Simulation summary

FeGdO3 (Pnma)
functional: r2SCAN+D4
elastic tensor component C33: 299 GPa
elastic tensor component C44: 91.3 GPa
elastic tensor component C66: 116 GPa

B1 BaS
functional: optB88-vdW
elastic tensor component C33: 104 GPa
elastic tensor component C44: 17.9 GPa
elastic tensor component C66: 17.9 GPa

chalcopyrite GaCuTe2
functional: optB86b-vdW
elastic tensor component C33: 71.1 GPa
elastic tensor component C44: 32.6 GPa
elastic tensor component C66: 33.4 GPa

NaCl-type YSb
functional: PBE
elastic tensor component C33: 146 GPa
elastic tensor component C44: 23.5 GPa
elastic tensor component C66: 23.5 GPa

hexagonal MnLuO3 (P63cm)
functional: LAK
elastic tensor component C33: 363 GPa
elastic tensor component C44: 105 GPa
elastic tensor component C66: 62.3 GPa

IrEuGe3 (I4mm)
functional: B3LYP
elastic tensor component C33: 148 GPa
elastic tensor component C44: 31.2 GPa
elastic tensor component C66: 37.0 GPa

α-quartz-type GaAsO4 (P3121)
functional: r2SCAN0
elastic tensor component C33: 97.9 GPa
elastic tensor component C44: 30.6 GPa
elastic tensor component C66: 17.4 GPa
experiment: C33 = 103.5 GPa (single crystal, Brillouin spectroscopy), C44 = 30.7 GPa (single crystal, Brillouin spectroscopy), C66 = 19.2 GPa (experiment quoted from Cambon et al.)

rock-salt AgCl (Fm-3m)
functional: PBE
elastic tensor component C33: 52.4 GPa
elastic tensor component C44: 6.3 GPa
elastic tensor component C66: 6.3 GPa
experiment: C44 = 6.22 GPa (single crystal)

delafossite GaAgO2 (R-3m)
functional: vdW-DF2
elastic tensor component C33: 333 GPa
elastic tensor component C44: 17.7 GPa
elastic tensor component C66: 59.2 GPa

geikielite (TiMgO3)
functional: optB86b-vdW
elastic tensor component C33: 264 GPa
elastic tensor component C44: 80.7 GPa
elastic tensor component C66: 93.8 GPa

CTGS (TaGa3Ca3Si2O14)
functional: r2SCAN+D3
elastic tensor component C33: 236 GPa
elastic tensor component C44: 36.4 GPa
elastic tensor component C66: 41.5 GPa
experiment: C33 = 218.3 GPa (4.2 K, ultrasonic pulse-echo), C44 = 41.7 GPa (296 K, at constant electric field), C66 = 40.6 GPa (impedance and pulse-echo)

B1 MgS
functional: vdW-DF-cx
elastic tensor component C33: 151 GPa
elastic tensor component C44: 54.6 GPa
elastic tensor component C66: 54.6 GPa

TbB4 (P4/mbm)
functional: BLYP
elastic tensor component C33: 407 GPa
elastic tensor component C44: 102 GPa
elastic tensor component C66: 128 GPa

Bi12SiO20 (I23)
functional: r2SCAN
elastic tensor component C33: 129 GPa
elastic tensor component C44: 22.6 GPa
elastic tensor component C66: 22.6 GPa
experiment: C44 = 25 GPa (295 K, piezoelectric resonance)

MgO
functional: vdW-DF3-opt2
elastic tensor component C33: 292 GPa
elastic tensor component C44: 147 GPa
elastic tensor component C66: 147 GPa
experiment: C44 = 155.7 GPa (rock salt, single crystal, 293 K)

hcp Sc
functional: MS2
elastic tensor component C33: 118 GPa
elastic tensor component C44: 39.6 GPa
elastic tensor component C66: 34.6 GPa
experiment: C33 = 107 GPa (hexagonal, single crystal, 298 K), C44 = 27.7 GPa (α, hcp, 300 K), C66 = 29.8 GPa (hcp, 300 K)